Ga₂AlNP₂ in Imm2, no. 44 was studied in DFT (PBEsol), where its lattice constant a equals 3.616 Å, its cell length b equals 3.666 Å and its c equals 15.02 Å. Within r²SCAN+D3(BJ), substitutional Sb on the Mo site (Sb_Mo) (site 1 of 4) in Mo₄SSe₇ in P3m1, no. 156 (doped with 25% antimony) is found to have a lattice constant a of 3.366 Å, a c of 26.11 Å, an avg. dopant–NN distance (6 neighbors) of 2.681 Å and a volume change per atom of 6.113 %. Substitutional In on the Zn site (In_Zn) in MgZnO₂ in Pmn2₁, no. 31 (1 of 8 replaced) was studied in DFT (PBEsol), where its lattice constant a equals 3.293 Å, its cell length b equals 5.665 Å, its c equals 5.223 Å, its avg. dopant–NN distance (4 neighbors) equals 2.107 Å and its volume change per atom equals 2.751 %. In experiments on GeS (Pnma), a = 10.47, b = 3.641, c = 4.297 Å (diffraction, on the paper's own axes) and the density is 4.24 g/cm³ (single crystal, 298 K). Within rev-vdW-DF2, orthorhombic GeS in Pnma is found to have a lattice constant a of 10.55 Å, a cell length b of 3.668 Å, a c of 4.308 Å, a ρ_calc of 4.173 g/cc, a nearest-neighbor distance averaged over all atoms of 2.455 Å and an average spacing between adjacent layers of 5.273 Å. SnS₂ (stannic sulfide) in Fd-3m, no. 227 was studied in DFT (PBEsol), where its lattice constant a equals 10.34 Å. Within DFT (PBEsol), a film, in (110) orientation, of ScAg (ca. 10 Å thick) is found to have a lattice constant a of 3.381 Å, a cell length b of 4.782 Å, a nearest-neighbor distance averaged over all atoms of 2.829 Å and a geometric thickness (center to center of the outermost atoms) of 7.265 Å. Within DFT (PBE), substitutional Te on the S site (Te_S) in Sn₂SeS₃ in R-3m, no. 166 (1 of 12 replaced) is found to have a lattice constant a of 7.686 Å, a c of 18.39 Å, an avg. dopant–NN distance (3 neighbors) of 2.910 Å and a volume change per atom of 2.605 %. In experiments on unstrained Nb2C (Mo2C type, P-3m1), a = 3.122, c = 4.964 Å. Within DFT (PBEsol), Nb₂C (niobium hemicarbide) in P-3m1, no. 164 (ε_biaxial = -1%, strain plane (0001)) is found to have a lattice constant a of 3.079 Å and a c of 4.975 Å.